DFT results

alpha-MnMoO4 (space group C2/m) by PBE+U => volume per atom 15.1 Å3/atom [measured: volume 14.23 Å³/atom (diffraction)]